Compound & Symmetry & Case & Theory & Remark & Result & lab value \\
\hline
orthorhombic KBaMn$_{4}$P$_{4}$ & Cmmm & - & DFT-r2SCAN & - & largest site-resolved magnetic moment 3.53 μB; volume magnetization μ$_{0M}$ 0.00 T; abs((N_↑ − N_↓)/(N_↑ + N_↓)) at E$_{F}$ 0.00 %; energy of the lowest non-ferromagnetic order relative to the ferromagnetic state -391 meV per magnetic atom & - \\
hexagonal YCuSi & P6$_{3}$/mmc & - & DFT-r2SCAN & - & modulus of rigidity 61 GPa; elastic modulus (E) 153 GPa & - \\
Sc3Tc & P63/mmc & - & the RPA on formation and cohesion (on r2SCAN's orbitals) & - & E$_{coh}$ (RPA) 4.73 eV/atom; RPA formation energy -0.042 eV/atom & - \\
hexagonal Ta$_{4}$GaC$_{3}$ & P6$_{3}$/mmc & (10$\bar{1}$1)-oriented surface & DFT-r2SCAN & - & specific surface energy 2.4 J m-2 & - \\
orthorhombic BaMn$_{2}$O$_{3}$ & Immm & - & DFT-r2SCAN & - & net magnetic moment μ 0.0 Bohr magnetons per atom & - \\
tetragonal MgGa$_{2}$SiN$_{4}$ & I$\bar{4}$2m & (112)-oriented surface & DFT-r2SCAN & may be polar & specific surface energy 2.8 J m-2 & - \\
orthorhombic NaPd$_{5}$Si$_{2}$ & Immm & - & DFT-r2SCAN & - & cell volume per atom 16 Å³ per atom & - \\
Fe13Ga3 & Amm2 & - & DFT-r2SCAN & - & net magnetic moment μ 2.1 Bohr magnetons per atom & - \\
wadsleyite-type cobalt orthosilicate & - & - & r2SCAN+U & - & modulus of rigidity 83 GPa; elastic modulus (E) 218 GPa & Co2SiO4 (phase not stated): shear modulus 62 GPa (300 K, isotropic average) \\
tetragonal MnRuGa$_{2}$ & P4/mmm & - & DFT-r2SCAN & - & calculated electronic band gap 0.0 eV & - \\
hexagonal Ti$_{3}$GeN$_{2}$ & P6$_{3}$/mmc & - & DFT-PBEsol & - & ρ 5.94 g/cc; formation energy with respect to competing phases 7 meV/atom; electronic density of states at the Fermi level N(E$_{F}$) 0.43 per eV per atom & - \\
SmRu2Si2 & I4/mmm & (001) surface & DFT-r2SCAN & - & specific surface energy 1.6 J m-2 & - \\
rhombohedral Fe$_{4}$Ni & R$\bar{3}$m & - & DFT-r2SCAN & - & E$_{f}$ 0.0 eV/atom & - \\
orthorhombic Zr$_{5}$Co & Cmcm & NM calculation & DFT-r2SCAN & - & E$_{f}$ 0.0 eV/atom & - \\
tetragonal HfTiO$_{4}$ (hafnium titanate) & P$\bar{4}$2$_{1}$m & - & DFT-r2SCAN & - & E$_{f}$ -3.5 eV/atom & HfTiO4 (orthorhombic alpha-PbO2 type, disordered, Pbcn): formation enthalpy -2034 kJ/mol, or -3.513 eV/atom (powder, 298 K, oxide-melt solution calorimetry with tabulated oxide enthalpies) \\
rhombohedral MgZrO$_{3}$ (magnesium zirconate) & R3c & - & G0W0 with spin-orbit coupling & - & calculated electronic band gap 7.3 eV & - \\
hexagonal Y$_{10}$NiAl$_{3}$ & P6$_{3}$/mmc & - & DFT-r2SCAN & - & cell volume per atom 28 Å³ per atom & - \\
TbMgCo4 & F-43m & (100) surface & DFT-r2SCAN & - & vacuum work function 3.9 eV & - \\
Sr2CaAsN & Imma & - & r2SCAN+rVV10 & - & ρ 4.16 g/cc; formation energy with respect to competing phases 16 meV/atom; energy of cohesion 3.98 eV/atom & - \\
orthorhombic Sc$_{3}$Ag$_{4}$Al$_{4}$ & Immm & (112)-oriented surface & DFT-r2SCAN & - & specific surface energy 1.3 J m-2 & - \\
orthorhombic LiMnH$_{3}$ & Pmmn & (110)-oriented surface & DFT-r2SCAN & - & vacuum work function 2.6 eV & - \\
rhombohedral ScIn$_{3}$S$_{6}$ & R3 & - & r2SCAN+rVV10 & - & net magnetic moment μ 0.0 Bohr magnetons per atom & - \\
Fe7Ir & Im-3m & (411) surface & DFT-r2SCAN & - & specific surface energy 2.6 J m-2 & - \\
monoclinic SbS$_{2}$ & P2$_{1}$ & - & r2SCAN+rVV10 & - & incompressibility 20 GPa & - \\